M06-HF predicts that PdSiS [Pca21] has a calculated smallest direct gap of 5.666 eV.
DFT (LDA) gives MgCd5ZnTe7 [R3m] a calculated smallest direct gap of 0.657 eV.
GW (G₀W₀@r²SCAN) gives CuAg3Hg2Si2S8 [P1] (at p = 1.5 GPa) a calculated smallest direct gap of 1.385 eV.
Experiment gives unstrained WO3 (P21/c) a smallest direct gap of 3.5 eV (direct optical gap, photoelectrochemical). MS-PBEl gives hexagonal WO3 [P6/mmm] (+1% (11-20) biaxial strain) a calculated smallest direct gap of 1.498 eV.
M08-HX gives GaBP2 [P3m1] a calculated smallest direct gap of 3.646 eV.
MN12-SX predicts that C4H8N2O4 [C2/m] (at 8 GPa) has a calculated smallest direct gap of 4.813 eV.
rVV10 gives Ba3SnF2 (barium tin fluoride) [Cmcm] (at p = 1 GPa) a calculated smallest direct gap of 0.867 eV.
HSE06+D3 predicts that ScSb3Se4TeS [Pm] has a calculated smallest direct gap of 1.036 eV.
TASK predicts that MgBe3S3Se [Pmm2] has a calculated smallest direct gap of 4.160 eV.
Measurements on unstrained BaCu2Se2 (Pnma) find a band gap of 1.8 eV (powder, 295 K, diffuse reflectance). DFT-PBEsol predicts that alpha-BaCu2Se2 (-1.5% (001) biaxial strain) has a calculated smallest direct gap of 0.585 eV.
DFT-HSE06 gives CrGe2 [P6222] (on the lattice of CrSi2) a calculated smallest direct gap of 1.477 eV.
In the lab, Ca3Ti2O7 (Cmc21) shows a band gap of 3.94 eV (single crystal, 300 K, optical absorption). DFT-HSE06 predicts that Ruddlesden-Popper Ca3Ti2O7 has a calculated smallest direct gap of 4.057 eV.
HSE06+D3(BJ) predicts that HfZrI4Cl2 [C2] (-1% (001) biaxial strain) (remark: doubtful) has a calculated smallest direct gap of 0.717 eV.
DFT-r2SCAN predicts that Sr5N2SeS [Cm] has a calculated smallest direct gap of 1.185 eV.
In experiments on unstrained InGaO3 (β-Ga2O3 type, C2/m), the band gap is 3.3 eV (approximate). HLE17 gives hexagonal InGaO3 ([11-20], [0001] shear strain component = +3.38%) a calculated smallest direct gap of 2.550 eV.
Measurements on unstrained ZnSiAs2 (I-42d) find a smallest direct gap of 2.12 eV (300 K, reflectance spectra). N12 predicts that chalcopyrite ZnSiAs2 (+1.2% [001] uniaxial strain) has a calculated smallest direct gap of 1.102 eV.